DFT results

* tetradymite-type Bi2Te2Se (R-3m), 2D sheet, 1L: HSEsol calculated bandgap energy 1.31 eV [expt.: bulk Bi2Te2Se (tetradymite, rhombohedral, R-3m): band gap = 0.26 eV (powder, 300 K, diffuse reflectance FT-IR)]
* orthorhombic BaFe2OS2 (Pmmn): GGA-PBEsol calculated bandgap energy 0.00 eV
* monoclinic SnGe2SeTe2(010) (Cm), 8.5 Å thick: GGA-PBE calculated bandgap energy 0.75 eV
* orthorhombic Si2CGe(100) (Pmn21), 5.1 Å thick: GGA-PBE calculated bandgap energy 0.00 eV
* PbCdTe2 (R-3m), (11-20) surface, 6.5 Å film: GGA-PBEsol (remark: doubtful: the gap is so narrow that the bands may be crossed or inverted) calculated bandgap energy 0.08 eV
* monoclinic ZrTa3C4 (P21/m): GGA-PBE calculated bandgap energy 0.00 eV
* trigonal Ta2ZnS4 (P-3m1), 2D sheet, layer count 2: GGA-PBE calculated bandgap energy 0.00 eV
* trigonal AlGa3N4 (P3m1): HSE06@PBE calculated bandgap energy 3.70 eV [expt.: Al0.25Ga0.75N (alloy): optical gap = 4.2 eV (film, nanostructure, 10 K, approximate absorption edge, waveguide layer in GaN quantum dot heterostructure, photoluminescence excitation)]
* BaSrTi2O6 (Fm-3m): r²SCAN calculated bandgap energy 2.21 eV [expt.: Ba0.5Sr0.5TiO3 (alloy, Pm-3m): optical gap = 3.2 eV (film, spin-coated at 8000 rpm on Si, annealed at 850 C, Tauc plot from reflectance)]
* orthorhombic thallous fluoride (Pbcm): GLLB-SC calculated bandgap energy 5.20 eV
* CuAu-type NiPt: vdW-DF-C09 calculated bandgap energy 0.00 eV [expt.: Pt0.5Ni0.5 (alloy, disordered fcc, Fm-3m): band gap = 0 eV (a metal, no gap)]
* cubic tripotassium hexafluorocobaltate (Fm-3m): PBE+U calculated bandgap energy 0.00 eV
* tetragonal LaYV2O8 (I-4m2): PBE0 calculated bandgap energy 5.28 eV
* monoclinic MnTaO4 (C2/m): GGA-PBE calculated bandgap energy 0.22 eV
* anhydrite II (calcium sulphate), (001) surface plane, 14.0 Å thick: r²SCAN+D3(BJ) calculated bandgap energy 6.38 eV
* trigonal MgZnTe2(11-20) (P3m1), 6.6 Å thick: HSE06@PBE calculated bandgap energy 2.98 eV
* cubic cobalt metal(001) (Fm-3m), 5.3 Å thick: GGA-PBE calculated bandgap energy 0.00 eV [expt.: bulk Co (A1, Fm-3m): band gap = 0 eV (metallic, no gap)]
* monoclinic GST-124 (C2/m): GGA-PBE calculated bandgap energy 0.00 eV
* w-indium(III) nitride(10-10), 12.4 Å thick: GGA-PBE calculated bandgap energy 0.24 eV [expt.: bulk InN (P63mc): band gap = 0.7 eV (approximate)]
* tetragonal PbSn4Te5 (I4/mmm): SCAN calculated bandgap energy 0.20 eV
* wurtzite mercuric sulfide: HSE06 calculated bandgap energy 0.29 eV [expt.: HgS (P3121): band gap = 2.0 eV (red form)]
* ε-InSe (P-6m2): HSEsol calculated bandgap energy 0.96 eV [expt.: band gap = 1.31 eV (4 K, near-band-edge photoluminescence peak)]
* tetragonal BaClBr(100) (P4/nmm), 7.4 Å thick: GGA-PBE calculated bandgap energy 4.73 eV
* ferroelectric LN(11-20), 7.7 Å thick: GGA-PBE calculated bandgap energy 2.90 eV [expt.: bulk LiNbO3 (R3c): optical gap = 3.68 eV (direct, stoichiometric composition)]
* Sr2PbO4-type cadmium orthostannate(010), 10.0 Å thick: PBE+D3(BJ) calculated bandgap energy 0.72 eV
* LiAgF2 (R-3m), (10-10) surface, 4.3 Å film: revPBE+D3(BJ) calculated bandgap energy 0.52 eV
* rhombohedral BaSrF4(11-20) (R-3m), 8.6 Å thick: HSE06@PBE calculated bandgap energy 7.47 eV
* BiSb (P21/m): HSEsol calculated bandgap energy 0.00 eV
* HfReS2Te2 (Imm2), (110) surface, 5.3 Å film: GGA-PBE calculated bandgap energy 0.43 eV
* trigonal MgZnSSe(11-20) (P3m1), 6.0 Å thick: PBE0@PBE calculated bandgap energy 4.48 eV
* hexagonal indium(II) telluride (P63/mmc), 2D sheet, layer count 2: PBE+D3 calculated bandgap energy 1.04 eV [expt.: InTe (P63/mmc): band gap = 2.1 eV (film, 1 layer, scanning tunnelling spectroscopy)]
* sellaite (magnesium difluoride), (100) surface plane, 11.6 Å thick: HSE06@PBE calculated bandgap energy 8.76 eV [expt.: bulk MgF2 (P42/mnm): band gap = 12.2 eV]